Computed values

Task: estimate the r²SCAN+D3(BJ) result for AsS2 (space group Pa-3).
Answer: volume 18.9 Å³ per atom

Task: estimate the MACE-MPA-0+D3(BJ) (machine-learned potential) result for CdGe2O5 (space group P-1).
Answer: volume 11.5 Å³ per atom

Task: estimate the HSE06 result for Zn3SnCd6S2Te8 (space group P1).
Answer: density 5.414 g/cm³, mean distance to the nearest neighbour 2.638 Å, lattice constant a 7.670 Å, lattice constant b 7.724 Å, lattice constant c 11.97 Å and mean distance from the Sn site to its first shell of neighbours 2.947 Å

Task: estimate the LDA result for Pt3NiGe4 (space group Pm) (remark: doubtful: it includes the strain energy of another functional's geometry).
Answer: energy of formation -0.47 eV per atom

Q: What does rev-vdW-DF2 give for SnPt2O6 (space group C2/m)?
A: The volume is 12.4 Å³ per atom.

Q: What does MACE-MPA-0 (machine-learned potential) give for NpAu2Ge2 (space group I4/mmm) (remark: not the ground state)?
A: The shear modulus (Hill average) is 19.31 GPa, the Young's modulus (Hill average) is 54.14 GPa, the elastic constant C11 is 108.4 GPa, the elastic constant C12 is 73.49 GPa, the elastic constant C13 is 84.73 GPa and the elastic constant C33 is 140.2 GPa.

Q: What does GFN1-xTB (tight binding) give for Sn3Ge2Si7 (space group Cm) (-1.2% uniaxial strain along [001])?
A: The volume is 24.2 Å³ per atom.

Task: estimate the rev-vdW-DF2 result for In3GaTeSe2S (space group P1).
Answer: energy of formation -0.46 eV per atom

Task: estimate the LDA result for Rb2HCl (space group P4/mmm).
Answer: mean electron mass 0.53 electron masses

Task: estimate the LDA result for PbSnS2 (space group P4/mmm).
Answer: energy of formation -0.58 eV per atom

Task: estimate the QSGW result for Y2ScAlO6 (space group R-3).
Answer: calculated smallest direct gap 7.563 eV and median energy of the optical transitions 11.97 eV

Q: What does HSE06 give for ZnSnO3 (space group R32) (on the lattice of ZnPbO3)?
A: The calculated band gap is 2.70 eV.
As measured, unstrained ZnSnO3 (R-3) has a band gap of 3.7 eV (powder, optical absorption).